monoclinic Au8MnCu3 (C2/m); HISS; average volume per atom: 16.1 Å^3/atom
SrPdH6 (R-3m); PET-MAD-S 1.6 (machine-learned potential); average volume per atom: 10.4 Å^3/atom
Pd2CuSn4 (R-3m); PET-OMAD-S (machine-learned potential); average volume per atom: 20.4 Å^3/atom
orthorhombic BaSbO2Cl (Cmcm); r²SCAN; average volume per atom: 21.1 Å^3/atom; vs expt.: volume = 20.63 Å³/atom (diffraction)
tetragonal AgZn2InSe4 (I-42m); r²SCAN+rVV10; average volume per atom: 24.9 Å^3/atom
orthorhombic LaCo3Pd2 (Cmmm); r²SCAN; average volume per atom: 16.3 Å^3/atom
trigonal Ga3Al3P2Sb4 (P3m1); r²SCAN; average volume per atom: 26.1 Å^3/atom
monoclinic CaInSn4 (C2/m); DFT-LDA (remark: doubtful: it relaxed to a cell whose proportions differ from the given one's by over 8%); average volume per atom: 26.2 Å^3/atom
YSc4AlN6 (P-3m1); r²SCAN-L; average volume per atom: 11.4 Å^3/atom
tetragonal PtCo3Al4 (P4/mmm); GGA-PBEsol; average volume per atom: 12.0 Å^3/atom
monoclinic CsAuO2 (C2/m); SevenNet-l3i5+D3(BJ) (machine-learned potential); average volume per atom: 20.7 Å^3/atom
tetragonal ScAl2N3 (I-4m2); GAM; average volume per atom: 11.9 Å^3/atom